| Formula | Symmetry | Case | Theory | Remark | Result | lab value |
|---|---|---|---|---|---|---|
| Zn3SSe2 | Cmc21 | (100) in-plane biaxial strain of -4.5% | DFT-PBE | - | electron effective mass 0.13 m_0 | - |
| ordered Cd0.5Zn0.5PtF6 | P-1 | biaxially strained by -4.5% in the (001) plane, cell otherwise fixed | DFT-PBE | doubtful | electron effective mass 3.15 m_0 | - |
| ordered W0.5Mo0.5Co3 | P-6m2 | uniaxial strain ε = +2% along [11-20] | RPBE | - | magnetic moment per atom 0.20 μB/atom | - |
| Ni2CoPtGe2Si2 | Pm | (010) in-plane biaxial strain of -1% | DFT-PBEsol | - | density of states within about 0.2 eV of the Fermi energy 0.300 states/eV per atom; energy relative to the unstrained structure 1.487 meV per atom; mean in-plane normal stress in the tension-positive convention -1.841 GPa | - |
| SnHfS3O | Cm | - | DFT-r2SCAN | - | electron effective mass 0.43 m_0 | - |
| Co6NbMo | P-6m2 | - | DFT-PBEsol | - | ρ_calc 10.01 g/cc; nearest-neighbor distance averaged over all atoms 2.450 Å; a 5.064 Å; lattice constant c 4.054 Å; average of the 12 shortest interatomic distances from the Mo site 2.530 Å | - |
| cuprostibite (Cu2Sb) | - | uniaxial strain ε = -0.5% along [110] | PET-OMAD-S (machine-learned potential) | - | mean atomic volume 15.7 Å^3/atom | unstrained Cu2Sb (P4/nmm): volume 16.28 Å³/atom (diffraction) |
| ordered Ga0.875Al0.125As | Cm | - | GFN1-xTB (tight binding) | - | mean atomic volume 23.8 Å^3/atom | - |
| Lu2O3 | P-3m1 | - | PET-OMat-S (machine-learned potential) | - | frequency of the lowest Γ-point optical mode (negative values denote imaginary frequencies) 100.8 cm⁻¹ | - |
| ordered In0.5Al0.5N | P3m1 | (0001) in-plane biaxial strain of +1% | DFT-PBEsol | - | frequency of the lowest Γ-point optical mode (negative values denote imaginary frequencies) 145.0 cm⁻¹ | - |
| In2RhLi | Fm-3m | - | DFT-PBEsol | - | incompressibility 105 GPa | - |
| InGa3PAs3 | Pmm2 | - | PBEsol+D3 | doubtful: the gap is so narrow that the bands may be crossed or inverted | calculated electronic band gap 0.06 eV | - |
| CdI2-type MgBr2 | P-3m1 | -0.5% biaxial strain in the (0001) plane | DFT (LDA) | - | mean atomic volume 24.9 Å^3/atom | - |
| ordered W0.5Mo0.5Ge0.5Si1.5 | P4mm | (001) in-plane biaxial strain of +2% | MACE-MPA-0 (machine-learned potential) | - | energy relative to the unstrained structure 18.16 meV per atom; mean in-plane normal stress in the tension-positive convention 9.923 GPa | - |
| GeSi7C8 | P3m1 | +0.75% uniaxial strain along [0001] | PET-OMAD-S (machine-learned potential) | - | mean atomic volume 10.6 Å^3/atom | - |
| delta-GaSe | - | - | PBE+D4 | doubtful: it includes the strain energy of another functional's geometry | heat of formation -0.56 eV atom⁻¹ | GaSe (phase not stated): formation enthalpy -0.759 eV/atom (298 K, combustion calorimetry) |